Computed values

## Na2BaPtO4 in I-4m2, No. 119
AM05 results
mean atomic volume: 15.5 Å³/atom

## WRh2Cu in Fmmm, No. 69
vdW-DF3-opt1 results
mean atomic volume: 13.6 Å³/atom

## Cs2NaTaTe4 in I-42m, No. 121
SCAN results
mean atomic volume: 41.9 Å³/atom

## purple plague (AuAl2)
optB86b-vdW results
mean atomic volume: 18.3 Å³/atom
experiment: volume 18.00 Å³/atom (diffraction)

## ScIrGa2 in Cmcm, No. 63, -1.5% [010] uniaxial strain
PBEsol results
mean atomic volume: 16.4 Å³/atom

## TiSi5C6 in P3m1, No. 156
PET-OMat-S (machine-learned potential) results
VRH shear modulus G: 119.6 GPa
modulus of elasticity (Hill average): 297.8 GPa
elastic stiffness constant C11: 420.8 GPa
elastic stiffness constant C12: 99.44 GPa
elastic stiffness constant C13: 62.41 GPa
elastic stiffness constant C33: 463.1 GPa

## NaLi3S2 in P-4m2, No. 115
MACE-MPA-0 (machine-learned potential) results
E_form: -1.24 eV/atom

## In2GaTe3 in P-3m1, No. 164, (0001) biaxial strain, ε = -2%
r2SCAN results
lattice constant a: 4.235 angstrom
c-axis lattice parameter: 10.83 angstrom
calculated density: 6.733 g/cm3
nearest-neighbor distance averaged over all atoms: 3.024 angstrom
shortest bond length from In to its first coordination sphere: 3.040 angstrom
maximum first-shell In–neighbour separation r_max: 3.087 angstrom

## CdI2-type hafnium disulphide
HSEsol results
calculated band gap: 1.74 eV
experiment: band gap 2.06 eV (an indirect gap, at 20 K, by optical transmittance and thermoreflectance, on a single crystal)

## InGaAlPTe3 in Cm
PET-OMat-S (machine-learned potential) results
VRH shear modulus G: 19.47 GPa
modulus of elasticity (Hill average): 48.84 GPa
maximum zone-centre vibrational frequency of the computational cell: 359.3 cm⁻¹
ΔH_mix relative to Ga2AlPTe3 (Cm) and In2AlPTe3 (Cm): -1.318 meV atom⁻¹
ν_H: 0.254
polycrystalline longitudinal sound velocity: 3.479 km s⁻¹

## K2GaInO4 in P2/m, No. 10
MACE-MPA-0+D3(BJ) (machine-learned potential) results
remark: without LO-TO splitting
maximum zone-center phonon frequency (no LO-TO splitting): 514 cm⁻¹

## B1 lithium chloride
LDA results
calculated smallest direct gap: 6.608 eV
experiment: band gap 9.4 eV (rock salt, mostly low-temperature values)